{"formula": "MgZr3N", "sg": "Pmmm, no. 47", "xc": "DFT (PBEsol)", "bulk modulus [GPa]": 101}
{"formula": "In2Ga2AlN5", "sg": "I-4m2, no. 119", "xc": "DFT (PBEsol)", "computed min. direct gap [eV]": 0.832}
{"formula": "Y2PtAu", "sg": "Amm2", "case": "on the lattice of Y2PtCu", "xc": "DFT (PBEsol)", "average DOS within approximately ±0.2 eV of the Fermi level [states/eV per atom]": 0.585, "avg. Fermi velocity vF [10⁵ m/s]": 4.604, "orientationally averaged unscreened plasma frequency [eV]": 4.312, "ρ0λ averaged over transport directions [10⁻¹⁶ Ω m²]": 15.15}
{"formula": "PdAlSn", "sg": "F-43m, no. 216", "xc": "optB88-vdW", "average DOS within approximately ±0.4 eV of the Fermi level [states/eV per atom]": 0.335}
{"formula": "InGa5P5Sb", "sg": "P3m1", "case": "+1.2% biaxial strain in the (0001) plane", "xc": "r2SCAN+SOC", "strain energy [meV atom⁻¹]": 3.472, "average in-plane stress (σxx + σyy)/2 (tensile > 0) [GPa]": 2.006}
{"formula": "CsCl-type CoSi", "xc": "DFT (LDA)", "magnetization M [μ_B/atom]": 0.1}
{"formula": "BaMgPF", "sg": "P4/nmm, no. 129", "xc": "hybrid DFT (HSE06)", "computed min. direct gap [eV]": 2.491}
{"formula": "La3AuS6", "sg": "P-1", "case": "-3.6% biaxial strain in the (001) plane", "xc": "PET-OMat-S (machine-learned potential)", "minimum optical phonon frequency ω_min at the Γ point (imaginary modes negative) [cm⁻¹]": 45.15}
{"formula": "BaZnCd3", "sg": "I4mm, no. 107", "case": "on the lattice of BaZnIn3", "xc": "PET-OMat-S (machine-learned potential)", "remark": "without LO-TO splitting", "highest-frequency Γ mode without LO–TO splitting [cm⁻¹]": 135}
{"formula": "Na4PdPtSe4", "sg": "Cm, no. 8", "xc": "hybrid DFT (HSE06)", "computed E_gap [eV]": 1.5}
{"formula": "BaAg2SiSe4", "sg": "I-42m, no. 121", "case": "+0.5% biaxial strain in the (001) plane", "xc": "DFT (r2SCAN)", "strain energy [meV atom⁻¹]": 0.329, "average in-plane stress (σxx + σyy)/2 (tensile > 0) [GPa]": 0.402}
{"formula": "Zr3Al", "sg": "P63/mmc", "experimental value": "Zr3Al (Pm-3m): volume = 21.18 Å³/atom (diffraction)", "xc": "r2SCAN+rVV10", "average volume per atom [Å3/atom]": 21}